Simulation summary

Calculations on Si3Ge7 (space group I-4m2) with PET-OMat-S (machine-learned potential) (remark: without LO-TO splitting) yield a top optical phonon of 454 cm-1.

Calculations on Au2B2S2TeSe (space group #5) with MACE-MPA-0 (machine-learned potential) (remark: without LO-TO splitting) yield a top optical phonon of 657 cm-1.

With DFT-PBEsol, we obtain for CdSbSe2Cl (space group #12) (remark: without LO-TO splitting) a top optical phonon of 214 cm-1.

Calculations on Ga2TaSbO8 (space group #65) with DFT-PBEsol (remark: without LO-TO splitting) yield a top optical phonon of 818 cm-1.

Calculations on Ti8Fe6CoIr (space group #139) with DFT-PBEsol (remark: without LO-TO splitting) yield a top optical phonon of 375 cm-1.

Calculations on Zr5Bi4 (space group #193) with PET-MAD-S 1.6 (machine-learned potential) (remark: without LO-TO splitting) yield a top optical phonon of 214 cm-1.

Calculations on MnPd2In (space group #139) with MACE-MPA-0 (machine-learned potential) (remark: doubtful: it relaxed to a cell whose proportions differ from the given one's by over 8%; without LO-TO splitting) yield a top optical phonon of 178 cm-1.

With MACE-MPA-0 (machine-learned potential), we obtain for Au2InSn (space group #59) (orthorhombic Pmmn starting cell) (remark: without LO-TO splitting) a top optical phonon of 160 cm-1.

With PET-OMat-S+D3(BJ) (machine-learned potential), we obtain for CS14 (space group #166) (P = 6 GPa) (remark: without LO-TO splitting) a top optical phonon of 1520 cm-1.

Calculations on InAlO3 (space group #161) (biaxially strained by -1% in the (0001) plane) with DFT (r2SCAN) (remark: without LO-TO splitting) yield a top optical phonon of 713 cm-1.

Calculations on CClN (space group #59) (P = 1.5 GPa) with HSE06+D3 (remark: without LO-TO splitting) yield a top optical phonon of 2358 cm-1. In experiments on CClN (Pmmn) at ambient pressure, the highest zone-centre phonon is 2210 cm⁻¹ (polycrystal, 78 K, Raman).

Calculations on Ba2RhZnSe6 (space group #225) with MACE-MPA-0 (machine-learned potential) (remark: without LO-TO splitting) yield a top optical phonon of 187 cm-1.

With MACE-MPA-0 (machine-learned potential), we obtain for Pd3Cu7 (space group #12) (remark: without LO-TO splitting) a top optical phonon of 225 cm-1.

With GFN1-xTB (tight binding), we obtain for SnGe5C2 (space group #25) (remark: without LO-TO splitting) a top optical phonon of 590 cm-1.

Calculations on MnZn2Al6 (space group P-62c) with SevenNet-l3i5 (machine-learned potential) (remark: without LO-TO splitting) yield a top optical phonon of 322 cm-1.

Calculations on Cs2NaNbOH5 (space group I4mm) with SevenNet-0 (machine-learned potential) (remark: without LO-TO splitting) yield a top optical phonon of 1735 cm-1.